[MACE-MPA-0 (machine-learned potential)] NiBiO4 in I41md (remark: without LO-TO splitting): highest-frequency Γ mode without LO–TO splitting = 638 cm^-1
[PET-OMat-S (machine-learned potential)] CoIr3 in I4/mmm: formation energy per atom = 0.00 eV per atom
[rSCAN] Ta3Si4Ge2 in C2 (remark: doubtful: it includes the strain energy of another functional's geometry): formation energy per atom = -0.35 eV per atom
[rMS-RPBEl] ZrTe in Fm-3m: volume per atom = 24.9 Å³ per atom; vs experimental value: ZrTe (P-6m2): volume 23.68 Å³/atom (diffraction)
[r²SCAN] BaSrZrTaO6 in P4/nmm: volume per atom = 14.0 Å³ per atom
[r²SCAN] ZrTiW2C3 in Cm: density of electronic states g(E) within roughly 0.2 eV on either side of the Fermi level = 0.384 states/eV per atom
[PBEsol] Ba3ZrTi2O9 in Amm2, -0.5% biaxial strain in the (001) plane: m_e* = 0.62 m0
[PBEsol+DMFT] Mn5Au in Cmmm: largest screened d-shell local moment in the paramagnetic phase = 3.656 μ_B, largest instantaneous d-shell moment m_inst = 3.777 μ_B
[PET-OMat-S (machine-learned potential)] Zr3AlC in Pm-3m: formation energy per atom = -0.56 eV per atom
[vdW-DF-cx] LiNbCl6 in R-3: formation energy per atom = -1.68 eV per atom
[PBEsol] Ta7NbAu4 in I4mm: density of electronic states g(E) within roughly 0.4 eV on either side of the Fermi level = 0.704 states/eV per atom
[MACE-MPA-0 (machine-learned potential)] La2Mo4O15 in P21/c, -0.5% biaxial strain in the (001) plane: volume per atom = 15.3 Å³ per atom